[diffusion Monte Carlo on cohesion (with LDA's fixed nodes, against r2SCAN)] MgAl10O16 [Cm]: DMC correction to the cohesive energy = 0.03 eV/atom
[r2SCAN+rVV10] Be4Te3Se [I-42m]: volume = 21.0 Å^3/atom
[r2SCAN+rVV10] zincblende CaTe: theoretical bandgap = 3.30 eV [expt.: CaTe (Fm-3m): optical gap = 4.1 eV]
[DFT-HSE06] ordered Mg0.8Zn0.2O [C2/m]: formation energy = -2.52 eV/atom
[DFT-r2SCAN] Sr2Mg3H10 [C2/m], (100) surface, another cut: surface formation energy = 0.71 J/m2
[a photovoltaic cell's simulation (drift-diffusion, with G0W0's gap and AMSET on r2SCAN's bands)] TlYTe4 [P4/nbm], light: 638, lifetime: 1, gap: G0W0, bands: semilocal: optical-to-electrical conversion efficiency under 638 nm laser irradiation = 6.99 %, PV cell open circuit voltage under laser light (λ = 638 nm) = 0.27 V, short-circuit current per unit incident power under 638 nm laser illumination = 424 mA/W, FF (laser, λ = 638 nm) = 61 %
[DFT-HSE06] NaP4N7 [C2/c]: theoretical minimum direct energy gap = 5.78 eV
[DFT-r2SCAN] Y3CoO6 [Cmc2_1]: D_calc = 5.29 g/cm^3, E_hull (compound itself excluded from the hull) = 46 meV per atom, cohesive energy (E_coh) = 6.61 eV/atom
[DFT-HSE06] Ga2O3 [Cc]: formation energy = -1.86 eV/atom [expt.: Ga2O3 (β, monoclinic, C2/m): formation enthalpy = -1089.1 kJ/mol]
[DFT-r2SCAN] Nb3Co3C [Fd-3m]: volume = 13.1 Å^3/atom
[r2SCAN+rVV10] gamma-BaAlF5 [P21]: D_calc = 4.69 g/cm^3, E_hull (compound itself excluded from the hull) = 10 meV per atom, cohesive energy (E_coh) = 5.59 eV/atom [expt.: BaAlF5 (α, orthorhombic, P212121): density = 4.53 g/cm³ (powder)]
[r2SCAN+rVV10] IrOs3Te8 [R-3]: net magnetization = 0.00 Bohr magnetons per atom
[DFT-r2SCAN] CrMnSb2 [P-3m1]: bulk modulus B = 66 GPa
[the RPA on a reaction (on r2SCAN's orbitals)] FeAsS [P21/c]: RPA reaction energy for release of solid S = 0.94 eV per S atom
[DFT-r2SCAN] orthorhombic V2C: formation energy = -0.56 eV/atom [expt.: V2C (phase not stated): formation enthalpy = -147.28 kJ/mol, or -0.50881 eV/atom (298 K)]
[DFT-r2SCAN] BiInS2 [P21/m]: volume = 27.0 Å^3/atom
[diffusion Monte Carlo on cohesion (with LDA's fixed nodes, against r2SCAN)] RbScO2 [P6_3/mmc]: DMC correction to the cohesive energy = -0.02 eV/atom
[optB86b-vdW] BaHg [Pm-3m]: theoretical bandgap = 0.00 eV [expt.: band gap = 0 eV (CsCl type, a metal, no gap)]
[r2SCAN+U] spinel Cu2GeO4: shear modulus G = 61 GPa, tensile modulus = 157 GPa
[DFT-r2SCAN] Fe3CoGa [Cm]: bulk modulus B = 164 GPa
[DFT-r2SCAN] TlAgTe [Pnma], (001) surface (remark: perhaps lowered by a distortion): surface formation energy = 0.28 J/m2
[DFT-r2SCAN] LaRhTe [F-43m]: maximum longitudinal piezoelectric constant e_33 = 0.18 C/m2, largest d_33 over all crystal orientations = 4.0 pC/N, g_33,max = 19.5 mV m/N, largest shear piezoelectric strain constant = 6.9 pC/N, hydrostatic piezoelectric strain constant = 0.0 pC/N, maximum thickness-mode coupling k_t² for longitudinal bulk acoustic waves = 0.1 %
[r2SCAN+rVV10] Li2CaSiO4 [I-42m], (0 0 1) slab (remark: may be polar): surface formation energy = 2.37 J/m2
[r2SCAN+rVV10] Rb2SnCl6 [Fm-3m]: theoretical bandgap = 2.93 eV [expt.: optical gap = 4.42 eV (powder, diffuse reflectance)]
[DFT-r2SCAN] KNa3Mg4F12 [Pm]: formation energy = -3.51 eV/atom
[DFT-r2SCAN] ScPdSn [P-62c]: net magnetization = 0.00 Bohr magnetons per atom
[DFT-r2SCAN] AgAl4 [R-3m]: volume = 16.2 Å^3/atom
[DFT-r2SCAN] Mn3Ga2Al2 [C2/m], (1 0 -1) slab: surface formation energy = 1.39 J/m2
[DFT-r2SCAN] Ba3MoO6 [P2_1/c]: theoretical bandgap = 2.56 eV
[DFT-HSE06] SnSe3 [P2_1/m]: theoretical bandgap = 0.00 eV
[DFT-PBEsol] TaCo3 [R-3m]: bulk modulus B = 276 GPa
[the RPA on formation and cohesion (on r2SCAN's orbitals)] orthorhombic NiGe [Pnma]: RPA-calculated E_form = -0.24 eV/atom, RPA cohesive energy = 4.30 eV/atom